| Compound | Space group | Case | Functional | Remark | Result | measured |
|---|---|---|---|---|---|---|
| InLiO | P4/mmm, No. 123 | +1% biaxial strain in the (001) plane | DFT-LDA | - | lowest optical-branch frequency at the BZ center (negative for an imaginary mode) 72.85 1/cm | - |
| CdZnTe2 | R3m, No. 160 | - | Stillinger-Weber (force field) | - | lowest optical-branch frequency at the BZ center (negative for an imaginary mode) 54.04 1/cm | - |
| WO3 | Pm-3m | - | PBE+rVV10L | - | lowest optical-branch frequency at the BZ center (negative for an imaginary mode) -266.5 1/cm | - |
| InS | P-6m2, No. 187 | - | PBE+D3(BJ) | - | lowest optical-branch frequency at the BZ center (negative for an imaginary mode) 21.80 1/cm | - |
| Ta2AsP | Imm2, No. 44 | +4.5% uniaxial strain along [010] | MACE-MPA-0 (machine-learned potential) | - | lowest optical-branch frequency at the BZ center (negative for an imaginary mode) 102.1 1/cm | - |
| PdCo2 | P-3m1 | - | EAM (force field) | - | lowest optical-branch frequency at the BZ center (negative for an imaginary mode) 92.12 1/cm | - |
| Rb2ThF6 | P-62m | on the lattice of K2ThF6 | DFT (r2SCAN) | - | lowest optical-branch frequency at the BZ center (negative for an imaginary mode) 70.92 1/cm; one-third of the trace of the high-frequency dielectric tensor 2.397; zero-frequency electronic refractive index (directional average) 1.548; optical anisotropy Δn (ne − no) 0.029 | - |
| HfZrGe2O8 | Cm, No. 8 | - | DFT (PBEsol) | - | lowest optical-branch frequency at the BZ center (negative for an imaginary mode) 101.5 1/cm; one-third of the trace of the high-frequency dielectric tensor 4.111; zero-frequency electronic refractive index (directional average) 2.027 | - |
| Ni2Zn2BiAs | P4mm, No. 99 | - | SevenNet-l3i5 (machine-learned potential) | doubtful: it relaxed to a cell whose proportions differ from the given one's by over 8% | lowest optical-branch frequency at the BZ center (negative for an imaginary mode) 52.06 1/cm | - |
| rocksalt SnP | Fm-3m, No. 225 | +3% uniaxial strain along [001] | DFT (PBEsol) | - | lowest optical-branch frequency at the BZ center (negative for an imaginary mode) -55.90 1/cm | - |
| BaCaSi4 | P-3m1 | - | PET-OMat-S (machine-learned potential) | - | lowest optical-branch frequency at the BZ center (negative for an imaginary mode) 101.2 1/cm | - |
| Si3C2Ge | I-4m2, No. 119 | - | DFT (PBE) | - | lowest optical-branch frequency at the BZ center (negative for an imaginary mode) 121.4 1/cm | - |
| 1H-CaAlSi | P-6m2, No. 187 | +1.5% biaxial strain in the (0001) plane, other dimensions held | DFT (PBE) | - | lowest optical-branch frequency at the BZ center (negative for an imaginary mode) 106.8 1/cm | - |
| Cd2ZnTe3 | Imm2, No. 44 | - | DFT (PBEsol) | - | lowest optical-branch frequency at the BZ center (negative for an imaginary mode) 36.21 1/cm | - |
| Sn2Ge5S7 | C2/m, No. 12 | - | PET-OMAD-S (machine-learned potential) | - | lowest optical-branch frequency at the BZ center (negative for an imaginary mode) -60.56 1/cm | - |
| AlVN2H | P-6m2, No. 187 | - | PET-OMat-S (machine-learned potential) | - | lowest optical-branch frequency at the BZ center (negative for an imaginary mode) 135.3 1/cm | - |
| YLuCl6 | - | nanosheet, +3% biaxial strain in its plane | PET-OMat-S (machine-learned potential) | - | lowest optical-branch frequency at the BZ center (negative for an imaginary mode) 51.92 1/cm | - |
| L12 TiCo3 | Pm-3m, No. 221 | - | DFT (PBEsol) | - | lowest optical-branch frequency at the BZ center (negative for an imaginary mode) 188.5 1/cm | - |
| h-MgO | P6_3/mmc, No. 194 | - | DFT (PBEsol) | - | lowest optical-branch frequency at the BZ center (negative for an imaginary mode) 290.5 1/cm; one-third of the trace of the high-frequency dielectric tensor 2.997; zero-frequency electronic refractive index (directional average) 1.731; optical anisotropy Δn (ne − no) 0.003 | MgO (Fm-3m): electronic permittivity 3.01, refractive index 1.73 (at 589 nm) |
| Pb2HfTiO6 | P4/mmm, No. 123 | - | DFT (PBEsol) | - | lowest optical-branch frequency at the BZ center (negative for an imaginary mode) -194.6 1/cm | - |
| LaSn3 | Pm-3m, No. 221 | on the lattice of LaPb3 | MACE-MPA-0 (machine-learned potential) | - | lowest optical-branch frequency at the BZ center (negative for an imaginary mode) 26.69 1/cm | - |
| PbSe | P6_3/mmc, No. 194 | - | DFT (r2SCAN) | - | lowest optical-branch frequency at the BZ center (negative for an imaginary mode) 14.17 1/cm | - |
| MgSnN2 | P3m1 | - | WC | - | lowest optical-branch frequency at the BZ center (negative for an imaginary mode) 120.9 1/cm | - |
| Sr2RuSnO6 | I4/m, No. 87 | - | MACE-MPA-0 (machine-learned potential) | not the ground state | lowest optical-branch frequency at the BZ center (negative for an imaginary mode) -70.84 1/cm | - |
| CdF2 | - | nanosheet | DFT (PBEsol) | - | lowest optical-branch frequency at the BZ center (negative for an imaginary mode) 243.3 1/cm | - |
| AuAg7InGa | Pm, No. 6 | - | MACE-MPA-0 (machine-learned potential) | - | lowest optical-branch frequency at the BZ center (negative for an imaginary mode) 29.50 1/cm | - |
| hexagonal La2O2S | P-3m1, No. 164 | -1.2% biaxial strain in the (11-20) plane | DFT (PBEsol) | - | lowest optical-branch frequency at the BZ center (negative for an imaginary mode) 107.7 1/cm; one-third of the trace of the high-frequency dielectric tensor 5.405; zero-frequency electronic refractive index (directional average) 2.325 | unstrained La2O2S (P-3m1): electronic permittivity 4.67, refractive index 2.21 |
| Zn4Bi3Sb | P-6m2, No. 187 | - | MACE-MPA-0 (machine-learned potential) | - | lowest optical-branch frequency at the BZ center (negative for an imaginary mode) 27.83 1/cm | - |
| Lu3In2N5 | C2/m, No. 12 | - | SevenNet-l3i5 (machine-learned potential) | - | lowest optical-branch frequency at the BZ center (negative for an imaginary mode) 91.01 1/cm | - |
| NbW2Mo | P2/m | - | DFT (PBE) | - | lowest optical-branch frequency at the BZ center (negative for an imaginary mode) 143.0 1/cm | - |
| K3Cl2I | P-6m2 | - | DFT-LDA | - | lowest optical-branch frequency at the BZ center (negative for an imaginary mode) 56.35 1/cm | - |
| NbSe2 | - | nanosheet | PET-MAD-S 1.6 (machine-learned potential) | - | lowest optical-branch frequency at the BZ center (negative for an imaginary mode) 109.2 1/cm | - |